Calculations on tetragonal Au3Rb2Cs (No. 123) with rSCAN yield a computed band-gap energy of 0.7 eV.
Calculations on orthorhombic SnSiO4 (No. 20) with M06-2X yield a computed band-gap energy of 8.1 eV.
With HSE06, we obtain for KAgZn3SO3 (Cm) a computed band-gap energy of 1.9 eV.
Calculations on tetragonal Al2AsSb (No. 129) with PBEsol yield a computed band-gap energy of 0.0 eV.
Calculations on hexagonal Ca3N2 (No. 194) with HSE06 yield a computed band-gap energy of 1.6 eV. In the lab, Ca3N2 (α, anti-bixbyite, Ia-3) shows a band gap of 1.55 eV.
Calculations on trigonal PtHf2Se4Te2 (No. 156) with rVV10+SOC yield a computed band-gap energy of 0.0 eV.
With r²SCAN+D3(BJ), we obtain for monoclinic Nb2TaS6H3 (No. 8) (at the lattice parameters of TaNb2Se6H3) a computed band-gap energy of 1.8 eV.
With sX-LDA, we obtain for rhombohedral WSe2 (No. 166) a computed band-gap energy of 0.0 eV. In the lab, WSe2 (P63/mmc) shows a band gap of 1.16 eV (single crystal, indirect, photocurrent spectroscopy).
Calculations on monoclinic SbSe2 (No. 12) with rVV10 yield a computed band-gap energy of 0.5 eV.
Calculations on tetragonal Al2SiTe (No. 122) ([001], [100] shear strain component = +1.5%) with PBEsol yield a computed band-gap energy of 0.9 eV.
With PBEsol, we obtain for tetragonal Cu3WMg2 (No. 123) a computed band-gap energy of 0.0 eV.
Calculations on orthorhombic VRbTe3 (No. 20) (at the lattice parameters of CsVTe3) with HSE06 yield a computed band-gap energy of 0.0 eV.
Calculations on rhombohedral Al4C3 (R-3m) (-3% biaxial strain in the (10-10) plane, other dimensions held) with PBEsol yield a computed band-gap energy of 1.0 eV. As measured, unstrained Al4C3 (R-3m) has a band gap of 3.0 eV (approximate value).
With r2SCAN, we obtain for tetragonal ZnCdYLa (No. 99) a computed band-gap energy of 0.0 eV.
With LDA, we obtain for tetragonal Hg4BeSe5 (No. 82) (+1% (001) biaxial strain) a computed band-gap energy of 0.0 eV.
With r2SCAN, we obtain for monoclinic Cu2Y2Sn2As3P (No. 8) a computed band-gap energy of 0.0 eV.
With evGW0@r²SCAN, we obtain for tetragonal ZnNaRbO2 (No. 107) a computed band-gap energy of 4.1 eV.
Calculations on tetragonal ZnAg2Br4 (No. 82) with HSE06 yield a computed band-gap energy of 3.4 eV.
Calculations on rhombohedral Hf3SeS5 (No. 146) with GW (G₀W₀@r²SCAN) yield a computed band-gap energy of 2.1 eV. As measured, Hf3SeS5 (alloy, P-3m1) has a band gap of 1.73 eV (300 K, optical absorption edge).
With HSE12s, we obtain for tetragonal AuRaOF (No. 129) a computed band-gap energy of 0.8 eV.
Calculations on hexagonal ZnO (No. 176) with B1WC yield a computed band-gap energy of 2.5 eV. When ZnO (hexagonal (C6v)) is measured, the band gap is 3.44 eV (single crystal, direct).
Calculations on cubic CdMgRb2F6 (No. 225) (+0.75% (001) biaxial strain) with HSE06 yield a computed band-gap energy of 7.3 eV.
With HSE06, we obtain for Ru4Al3In9 (P1) (-1.2% biaxial strain in the (001) plane) (remark: doubtful: the k-points may have missed a band edge, or a crossing of bands) a computed band-gap energy of 0.2 eV.
With WC, we obtain for orthorhombic MoHf2CN2 (No. 44) a computed band-gap energy of 0.0 eV.